Measurements on Cs3BP2 (C2/c) find a = 9.834, b = 9.674, c = 9.859 Å (on the paper's own axes).
Task: estimate the r2SCAN result for Cs3BP2 in C2/c.
Answer: cell length a 9.872 Å, cell parameter along the b axis 9.734 Å and lattice constant c 9.923 Å